NaHgSbTe<sub>4</sub> in I-4 | evGW0@r2SCAN | theoretical E<sub>g</sub> (direct): 1.850 eV
ScIn2AlN4 in Cmmm | PBEsol | θ<sub>D</sub>^el: 621.2 K
MgCdTeS in Pm, +3.6% shear strain between [001] and [010] | PET-MAD-S 1.6 (machine-learned potential) (remark: without LO-TO splitting) | ω<sub>max</sub>(Γ): 334 cm^-1
Zr<sub>6</sub>ScGa<sub>2</sub>N<sub>3</sub> in C2/m | r2SCAN+rVV10 | DOS near E<sub>F</sub> (about ±0.4 eV): 0.711 states/eV per atom
CaZn<sub>4</sub>S<sub>5</sub> in I-4m2 | r2SCAN | minimum optical phonon frequency ω<sub>min</sub> at the Γ point (imaginary modes negative): 33.00 cm^-1 | mean electronic dielectric constant ε<sub>∞</sub>: 5.049 | isotropically averaged refractive index n(λ → ∞): 2.247 | n<sub>e</sub> − n<sub>o</sub>: -0.014
Ta<sub>4</sub>Cr<sub>3</sub> in P6/mmm | HSE06 | formation energy: 0.40 eV per atom
InAlS<sub>3</sub> in R3m, (0001) in-plane biaxial strain of +1.5% | r2SCAN+D3(BJ) | a-axis length: 3.799 Å | c: 26.54 Å | volumetric mass density: 3.574 g/cm^3 | ⟨d<sub>NN</sub>⟩: 2.358 Å | minimum distance from In to its nearest neighbors: 2.532 Å | first-shell In bond distance (max.): 2.717 Å
LaScO3 in R-3, on the lattice of LaLuO3 | r2SCAN | theoretical band gap: 4.36 eV; vs experimental value: unstrained LaScO3 (Pnma): band gap = 6.0 eV (onset of optical conductivity)